We ran r2SCAN meta-GGA on LiInS$_2$ (lithium indium sulfide) [Pna2$_1$] and found that its theoretical density is 3.37 g/cm³, its E$_{compound}$ − E$_{competing}$ phases is -63 meV atom⁻¹ and its E$_{coh}$ is 3.61 eV/atom. In the lab, it shows a density of 3.54 g/cm³ (orthorhombic).

When Cu$_5$Ni$_5$Y$_2$ [Pmmm] is calculated with r2SCAN meta-GGA, the theoretical density is 7.93 g/cm³, the E$_{compound}$ − E$_{competing}$ phases is 1 meV atom⁻¹, the E$_{coh}$ is 4.50 eV/atom and the electronic density of states at the Fermi level N(E$_F$) is 0.56 per eV per atom.

When In$_3$CuSb$_2$Te$_2$ [P$\bar{4}$m2] is calculated with r2SCAN meta-GGA, the formation enthalpy is -0.3 eV/atom.

We ran r2SCAN+rVV10 on a (100) slab of SiS$_2$ (silicon(IV) sulfide) [P2$_1$/c] and found that its valence band maximum below the vacuum level is 6.8 eV.

When Cu(NH3)2(C2N3)2 [P21/c] is calculated with r2SCAN+rVV10, the formation enthalpy is 0.0 eV/atom.

When a (11$\bar{2}$0) slab of ZrCu$_6$Y$_{18}$Si$_5$S$_{42}$ [R3] is calculated with r2SCAN meta-GGA, the γ$_{surf}$ is 0.7 J m-2.

When PbCuSm [P6$_3$mc] is calculated with r2SCAN meta-GGA, the bulk modulus is 75 GPa.

When Al$_{31}$BN$_{32}$ [P$\bar{4}$3m] is calculated with r2SCAN meta-GGA, the total magnetic moment per atom is 0.0 μB/atom.

We ran r2SCAN meta-GGA on the (120) surface of VMnGa5 [Cmmm] and found that its work function Φ is 4.4 eV.

We ran the study of adsorption in HSE06+D4 (starting from r2SCAN+rVV10's structures) on a (10$\bar{1}$) slab of ScBiSe$_3$ [P2$_1$/m] and found that its O adsorption energy (HSE06+D4) is 1.33 eV, its S adsorption energy (HSE06+D4) is 0.43 eV and its ΔE_O* − ΔE_S* at the HSE06-D4 level is 0.892 eV.

We ran r2SCAN meta-GGA on a neutral vanadium-site vacancy in Ru$_3$V$_2$Si [Cmmm] and found that its change in total cell magnetization due to one vacancy is -3.68 μ_B.

We ran r2SCAN meta-GGA on a (100) slab of TaSiAs [P4/nmm] (remark: on (100), next to Ta) and found that its dissociation barrier of adsorbed H$_2$ (r2SCAN) is 0.03 eV, its DFT-r2SCAN transition-state energy for bond cleavage in H$_2$ is -0.42 eV and its dissociative chemisorption energy of H$_2$ with fragments on neighbouring sites at the r²SCAN level is -1.28 eV.

We ran r2SCAN (on a learned potential's structures, which DFT didn't relax again where its forces were small, with any size correction from that potential's own relaxations) on scheelite-type hafnium germanate (ion: Cu, by: interstitial, directions: 1) (remark: here with no correction for the supercell's size) and found that its diffusion barrier of interstitial copper along the most favourable path is 0.771 eV.

We ran r2SCAN meta-GGA on CuZn2AlS4 [I-42m] (anion: S) and found that its reaction energy for hydrolysis to H$_2$S is -1.04 eV per H₂O.

We ran r2SCAN meta-GGA on V16NSe15 [Cm] and found that its theoretical VBM–CBM gap is 0.4 eV.

We ran r2SCAN meta-GGA on Zn$_3$Ni$_4$Mn [I4/mmm] and found that its theoretical density is 8.59 g/cm³, its E$_{compound}$ − E$_{competing}$ phases is 30 meV atom⁻¹, its E$_{coh}$ is 3.52 eV/atom and its electronic density of states at the Fermi level N(E$_F$) is 0.33 per eV per atom.

We ran r2SCAN meta-GGA on ZrRh$_{15}$Co$_8$S$_{32}$ [Cm] and found that its rigidity modulus is 46 GPa and its Young's modulus E is 122 GPa.

When a (01$\bar{1}$2) slab of Ti$_5$In$_2$N$_3$ [R$\bar{3}$m] is calculated with r2SCAN meta-GGA, the γ$_{surf}$ is 1.5 J m-2.

When Ru$_{15}$Hf [P$\bar{6}$m2] (non-spin-polarized) is calculated with r2SCAN meta-GGA, the formation enthalpy is -0.1 eV/atom.

When a (010) slab of CuZr$_2$ [C2/m] is calculated with r2SCAN meta-GGA, the γ$_{surf}$ is 1.8 J m-2.

When the (211) surface of DyTl [Pm-3m] is calculated with r2SCAN meta-GGA, the γ$_{surf}$ is 0.9 J m-2.

When a (011) slab of AlAu$_3$Cu$_4$ [Immm] is calculated with r2SCAN meta-GGA, the work function Φ is 4.6 eV.

We ran r2SCAN meta-GGA on RuScSi [Pnma] and found that its total magnetic moment per atom is 0.0 μB/atom.

When CuKO [Cmcm] is calculated with r2SCAN meta-GGA, the atomic volume is 21 Å3/atom. In experiments on CuKO (I-4m2), the volume is 19.82 Å³/atom (diffraction).

We ran r2SCAN meta-GGA on Sc5S6 [C2/m] and found that its rigidity modulus is 60 GPa and its Young's modulus E is 146 GPa.

When a (40$\bar{1}$) slab of Sb$_5$Se$_5$S$_2$ [C2/m] is calculated with r2SCAN+D4 (remark: perhaps lowered by a distortion), the γ$_{surf}$ is 0.2 J m-2.

When hexagonal Ga$_3$Pu is calculated with r2SCAN meta-GGA, the theoretical VBM–CBM gap is 0.0 eV. As measured, it has a band gap of 0 eV (hexagonal, Ni3Sn type, a metal, no gap).

When Hf$_5$MgN$_5$ [C2/m] is calculated with r2SCAN meta-GGA, the formation enthalpy is -1.6 eV/atom.

We ran r2SCAN meta-GGA on Gd24YGa7O48 [Cm] (remark: the magnetic order is undecided) and found that its highest magnetic moment on any atom is 6.86 μ_B, its magnetization is 0.00 T and its E(lowest non-FM order) − E(FM) is -3 meV per magnetic atom.

When Na$_2$CN$_2$ (sodium cyanamide) [C2/m] is calculated with HSE06 hybrid DFT, the theoretical VBM–CBM gap is 4.7 eV.

We ran r2SCAN meta-GGA on Pd$_4$Mn$_3$ [I4/mmm] and found that its formation enthalpy is -0.5 eV/atom.

When orthorhombic germanium monoselenide is calculated with r2SCAN+rVV10, the theoretical density is 5.32 g/cm³, the E$_{compound}$ − E$_{competing}$ phases is 29 meV atom⁻¹ and the E$_{coh}$ is 3.59 eV/atom. Measurements on it find a density of 5.52 g/cm³ (orthorhombic) and a cohesive energy of 642 kJ/mol (heats of formation).